Benchmark for C8H7N3O2 (P-1)

Volume. Calculations give 9.3 Å³/atom with r²SCAN+rVV10. Measurements give 10.12 Å³/atom (298 K, diffraction).